r2SCAN+U+rVV10 predicts that La2CoHfO6 (space group P21/c) has a mean atomic volume of 13.1 Å³/atom.

vdW-DF-cx gives Mo4As3S8 (space group P-3) a mean atomic volume of 19.8 Å³/atom.

r²SCAN gives TaCu2Si2 (space group P-3m1) a mean atomic volume of 14.9 Å³/atom.

r2SCAN+rVV10 predicts that Ca3Pr4C2Br10 (space group C2/m) has a mean atomic volume of 29.6 Å³/atom.

r²SCAN gives CuNbMoO6 (space group P21) a mean atomic volume of 11.6 Å³/atom.

GGA-PBEsol predicts that Hf9Si8N16 (space group C2/m) has a mean atomic volume of 12.4 Å³/atom.

r²SCAN predicts that LiZr3Au2N (space group Fd-3m) has a mean atomic volume of 16.5 Å³/atom.

r2SCAN+rVV10 predicts that BiSc5Te4 (space group Immm) has a mean atomic volume of 25.5 Å³/atom.

r²SCAN predicts that Cd4ZnS5 (space group R3m) has a mean atomic volume of 24.1 Å³/atom.

r2SCANh gives Mg2Zn9GaSe12 (space group Pm) a mean atomic volume of 23.6 Å³/atom.

r2SCAN+U predicts that SrCo7F16 (space group P1) has a mean atomic volume of 12.2 Å³/atom.

r2SCAN+rVV10 predicts that Sn2Te2Se (space group C2/m) has a mean atomic volume of 30.5 Å³/atom.

PBE0 predicts that ZrTcC2 (space group Pnma) has a mean atomic volume of 11.1 Å³/atom.

r2SCANh predicts that Bi5Ti2Ta15Nb2O54 (space group P1) has a mean atomic volume of 12.8 Å³/atom.

r²SCAN predicts that CsTlTe (space group P21/m) has a mean atomic volume of 44.8 Å³/atom.

r²SCAN gives Ta5C4N (space group R3m) a mean atomic volume of 11.1 Å³/atom.

r²SCAN gives Hf2HgB3 (space group P-3m1) a mean atomic volume of 12.7 Å³/atom.

r²SCAN gives Sc2Hf3Co3Cu2Sn2Sb3 (space group R3m) a mean atomic volume of 18.8 Å³/atom.

r2SCAN+rVV10 gives Ba2La3Zn4 (space group I4/mmm) a mean atomic volume of 30.7 Å³/atom.

r²SCAN gives CaLaSc3RuSn2 (space group P4/mmm) a mean atomic volume of 26.0 Å³/atom.

rev-vdW-DF2 predicts that Bi2OS2 (space group P4/nmm) has a mean atomic volume of 22.0 Å³/atom.

As measured, Sc2O3 (Ia-3) has a volume of 11.89 Å³/atom (296 K, diffraction). r²SCAN gives Sc2O3 (scandium(III) oxide) (space group R-3c) a mean atomic volume of 11.7 Å³/atom.

r²SCAN predicts that CaRhO3 (space group R-3) has a mean atomic volume of 12.4 Å³/atom.

HSE gives Sn11SiO24 (space group Cmmm) a mean atomic volume of 11.6 Å³/atom.

r²SCAN gives CaAl2As2 (space group P63/mmc) a mean atomic volume of 23.2 Å³/atom.

r²SCAN predicts that RePt6Ge (space group Fm-3m) has a mean atomic volume of 15.2 Å³/atom.

r²SCAN gives Ni20InSn2B6 (space group Fm-3m) a mean atomic volume of 10.2 Å³/atom.

r²SCAN predicts that SrCaCuScO3S (space group P4/nmm) has a mean atomic volume of 14.9 Å³/atom.

r²SCAN gives Rb3W2O8 (space group C2/m) a mean atomic volume of 19.1 Å³/atom.

r²SCAN gives ScCo3Al6Si2 (space group P6/mmm) a mean atomic volume of 13.9 Å³/atom.

r2SCAN+rVV10 predicts that Rb8Hg2Al5VTe16 (space group P-42m) has a mean atomic volume of 34.1 Å³/atom.

r²SCAN gives Fe13Cu2Si4 (space group Cmcm) a mean atomic volume of 11.4 Å³/atom.